DFT results

Crystal, Space group, System, Functional, Result, experimental value
Mn2O3(OH), "Pmn21, orthorhombic", -, r2SCAN+U, largest atomic magnetic moment 3.17 μ_B; μ_0M_s 1.25 T; absolute spin polarisation at the Fermi level 100 %; magnetic energy difference ΔE = E_other − E_FM (lowest-energy other order) 39 meV per magnetic atom, -
Th3Al2C2, I4/mmm, -, r²SCAN, formation energy per atom -0.45 eV per atom, -
NiVF6, "R-3, rhombohedral", -, r2SCAN+U, V/N 12.0 Å^3/atom, -
FrPdF3, "R-3m, rhombohedral", -, HSE06, largest atomic magnetic moment 1.44 μ_B; μ_0M_s 0.12 T, -
CsFe3F10, "P4/mmm, tetragonal", -, r2SCAN+U, largest atomic magnetic moment 4.08 μ_B; μ_0M_s 0.00 T; magnetic energy difference ΔE = E_other − E_FM (lowest-energy other order) -148 meV per magnetic atom, -
Tl2CaGeTe4, "I-42m, tetragonal", -, r2SCAN+rVV10, theoretical density 6.57 g cm⁻³; energy relative to competing phases 50 meV atom⁻¹; cohesive energy 3.24 eV per atom, -
NaCo4O5, "Pm, monoclinic", -, r2SCAN+U, magnetization M 0.00 μ_B/atom, -
Ba2MnTiO6, "R3m, rhombohedral", -, r²SCAN, computed bandgap 2.37 eV, -
Li2NiH4, "I4/mmm, tetragonal", -, r²SCAN, theoretical density 2.20 g cm⁻³; cohesive energy 2.74 eV per atom, -
lanthana (La2O3), "R-3c, rhombohedral", -, r2SCANh, computed minimum direct band gap 5.31 eV; theoretical density 6.16 g cm⁻³, "La2O3 (C-form, Ia-3): optical gap = 5.6 eV (film, onset of strong absorption, UV absorption edge); La2O3 (P-3m1): density = 6500 kg/m³"
VNi4As2, P42/mnm, "double counting: fixed, kelvin: 600", "PBEsol+DMFT at 600 K with a fixed double counting, paramagnetic", PM-state E_gap (DMFT) 0.0 eV; ratio of the DMFT effective mass to the band mass 2.5; Sommerfeld parameter γ per f.u. in dynamical mean-field theory (DMFT) 37.4 mJ/(mol K²); largest long-lived local moment along one axis in paramagnetic DMFT 2.0 μ_B; max. local √⟨m_z²⟩ (DMFT) 2.66 μ_B, -
Th3Ge2, P4/mbm, -, PBE, V/N 26.6 Å^3/atom, volume = 26.51 Å³/atom (diffraction)